Computed values

[r²SCAN] melanothallite (Cl₂Cu₂O): cell volume per atom = 17.6 A^3/atom [experiment: volume 17.38 Å³/atom (diffraction)]
[r²SCAN] BaSc3InON in P4/nmm: magnetization M = 0.00 Bohr magnetons per atom
[r²SCAN] monoclinic AlCaLiP₂ in P2/m: magnetization M = 0.00 Bohr magnetons per atom
[r²SCAN] rhombohedral NScTi in R-3m: crystallographic density Dx = 4.19 g/cc, cohesion energy = 5.86 eV/atom, electronic DOS g(EF) = 0.47 per eV per atom
[GGA-PBEsol] LuZrN2 in Pmma: bulk modulus B0 = 225 GPa
[r²SCAN] monoclinic INa₅O₆ in C2/m: crystallographic density Dx = 3.83 g/cc, energy relative to the most stable decomposition products = -195 meV/atom, cohesion energy = 3.44 eV/atom
[r²SCAN] rhombohedral GdKO₂ in R-3m, (0001) face: surface energy γ = 0.74 J/m^2
[r2SCAN+U] tetragonal HfLi₂MnO₄ in I-4m2: calculated band gap Eg = 2.46 eV